Compound, Space group, Functional, Remark, Result, observed
RbAuI3, C2/m, rev-vdW-DF2, -, lattice constant a 13.281 Å; lattice constant b 7.918 Å; lattice constant c 8.636 Å; cell angle β 118.25 degrees, "a = 13.447, b = 7.873, c = 8.767 Å (single crystal, 200 K, single-crystal X-ray diffraction, on the paper's own axes)"
Sc5Ga3, P63/mcm, DFT (LDA), -, lattice constant a 7.916 Å; lattice constant c 5.776 Å, "a = 8.067, c = 6.036 Å (Si3Mn5 type)"
FeAl2O4, Fd-3m, DFT (LDA), -, lattice constant a 8.044 Å, "a = 8.15 Å (hercynite, spinel, 298 K, X-ray diffraction)"
Cu2ZnGeSe4, I-4, revPBE, -, lattice constant a 5.719 Å; lattice constant c 11.358 Å, a = 5.61 Å (X-ray diffraction)
PrB6, Pm-3m, DFT-PBE, -, lattice constant a 4.146 Å, "a = 4.135 Å (CaB6 type, single crystal, X-ray diffraction)"
Hg3AsS4Cl, P63mc, optB86b-vdW, -, lattice constant a 7.522 Å; lattice constant c 8.941 Å, "a = 7.451, c = 9.003 Å (hexagonal)"
B2 ScAg, Pm-3m, DFT-HSE06, -, lattice constant a 3.433 Å, a = 3.412 Å (experimental lattice constant quoted from earlier work)
MnAl2O4 spinel, Fd-3m, B3LYP, -, lattice constant a 8.243 Å, a = 8.202 Å (spinel)
312 MAX phase Ti3GeC2, -, r2SCANh, -, lattice constant a 3.082 Å; lattice constant c 17.761 Å, "a = 3.08, c = 17.76 Å (MAX phase)"
pyrite-type NiSe2, Pa-3, HSE06+D3, D3 may have made this false, lattice constant a 5.976 Å, "a = 5.963 Å (penroseite, pyrite type)"
L21 Ni2TiGa, -, vdW-DF2, -, lattice constant a 6.029 Å, a = 5.88 Å (diffraction)
monoclinic GeP, C2/m, DFT-PBEsol, -, lattice constant a 14.393 Å; lattice constant b 3.675 Å; lattice constant c 8.977 Å; cell angle β 97.34 degrees, "a = 15.195, b = 3.634, c = 9.194 Å (single crystal, single-crystal X-ray diffraction, on the paper's own axes)"
Ta5Ge3, I4/mcm, DFT-r2SCAN, -, lattice constant a 6.626 Å; lattice constant c 12.016 Å, "a = 6.6, c = 12.01 Å (α, tetragonal)"
Sr(OH)2, Pnma, DFT-r2SCAN, -, lattice constant a 9.832 Å; lattice constant b 3.909 Å; lattice constant c 6.042 Å, -
cubic Na2S, -, HSE06+D3, -, lattice constant a 6.359 Å, "a = 6.53 Å (fluorite, X-ray diffraction)"
K2Hg3Sn2S8, Aea2, SCAN, -, lattice constant a 19.679 Å; lattice constant b 10.048 Å; lattice constant c 8.518 Å, "a = 19.563, b = 9.853, c = 8.467 Å (single crystal, single-crystal X-ray diffraction, on the paper's own axes)"
Ca3WO6, P21/c, BEEF-vdW, -, lattice constant a 5.596 Å; lattice constant b 5.869 Å; lattice constant c 9.832 Å; cell angle β 124.52 degrees, "a = 5.54, b = 5.79 Å (powder XRD, on the paper's own axes)"
goslarite (ZnSO4·7H2O), -, MS2, -, lattice constant a 6.758 Å; lattice constant b 11.850 Å; lattice constant c 12.097 Å, -
Ruddlesden–Popper Sr3Ti2O7, -, vdW-DF3-opt2, -, lattice constant a 3.899 Å; lattice constant c 20.326 Å, "a = 3.9, c = 20.38 Å (Sr3Ti2O7 type)"
cubic CoSe2, Pa-3, HSEsol, -, lattice constant a 5.835 Å, a = 5.859 Å
alpha-CaB4O7, -, revTPSS, -, lattice constant a 7.892 Å; lattice constant b 9.909 Å; lattice constant c 14.458 Å; cell angle β 121.16 degrees, -
defect chalcopyrite HgGa2Se4, I-4, DFT-PBE, -, lattice constant a 5.876 Å; lattice constant c 11.010 Å, a = 5.693 Å (tetragonal)
AlTi4N3 MAX phase, -, r2SCAN+D3, -, lattice constant a 2.966 Å; lattice constant c 23.285 Å, "a = 2.99, c = 23.37 Å"
lillianite Pb3Bi2S6, -, LAK, it relaxed far from the starting structure, lattice constant a 4.196 Å; lattice constant b 13.878 Å; lattice constant c 21.209 Å, "a = 4.09, b = 13.58, c = 20.51 Å (diffraction, on the paper's own axes)"